Simulation summary

hexagonal ZnS was studied in HSE06@PBE, where its calculated minimum direct energy gap equals 3.465 eV. In experiments on it, the band gap is 3.91 eV (2H, 2 K, gap at Gamma).
Within r2SCAN+SOC, SnO2 (P4_2/nmc, No. 137) is found to have a calculated minimum direct energy gap of 1.838 eV. In the lab, SnO2 (P42/mnm) shows a band gap of 3.5 eV (n-type electrode).
AlSb (F-43m, No. 216) was studied in PBE0@PBE, where its calculated minimum direct energy gap equals 2.877 eV. In the lab, it shows a smallest direct gap of 2.3 eV (zincblende, 295 K, critical point E0, electroreflectance).
Within optB88-vdW, BiSb5Te6 (P3m1) (+2.4% biaxial strain in the (0001) plane, other dimensions held) (remark: doubtful: the gap is so narrow that the bands may be crossed or inverted) is found to have a calculated minimum direct energy gap of 0.039 eV.
zinc-blende InP (F-43m) (-1.2% biaxial strain in the (001) plane) was studied in r2SCAN0, where its calculated minimum direct energy gap equals 2.408 eV. Measurements on unstrained InP (F-43m) find a band gap of 1.34 eV (298 K).
Within RPBE, GeSc2Te4 (I-4m2) (remark: doubtful: the gap is so narrow that the bands may be crossed or inverted) is found to have a calculated minimum direct energy gap of 0.123 eV.
Within HSE06, Al2SeS (Pmn2_1, No. 31) is found to have a calculated minimum direct energy gap of 2.490 eV.
Within HSE06@PBE, AlGaTlP3 (Imm2, No. 44) is found to have a calculated minimum direct energy gap of 1.374 eV.
TiSnSr2O6 (P4/mmm, No. 123) was studied in vdW-DF-cx, where its calculated minimum direct energy gap equals 2.377 eV.
Within WC, GeSi2 (P-3m1, No. 164) is found to have a calculated minimum direct energy gap of 0.924 eV.
Within PBE, Ti2SrBaO6 (P4/mmm, No. 123) (-0.75% uniaxial strain along [001]) is found to have a calculated minimum direct energy gap of 1.993 eV. Experiment gives Ti2SrBaO6 (alloy, Pm-3m) a smallest direct gap of 3.96 eV (film, optical transmittance).
Within PBE, zinc-blende SiGe is found to have a calculated minimum direct energy gap of 1.363 eV.
Within PW91, TiGeO4 (P-42_1m, No. 113) is found to have a calculated minimum direct energy gap of 1.516 eV.
kesterite ZnCu2GeTe4 (+1.6% biaxial strain in the (001) plane, other dimensions held) was studied in HSE06, where its calculated minimum direct energy gap equals 0.571 eV.
Ge9Si7 (P3m1, No. 156) was studied in GFN1-xTB (tight binding), where its calculated minimum direct energy gap equals 0.665 eV.
A free-standing 2D crystal of Pb3GeSSe2Te (+1.5% uniaxial strain along a shortest lattice vector) was studied in HSEsol, where its calculated minimum direct energy gap equals 1.508 eV.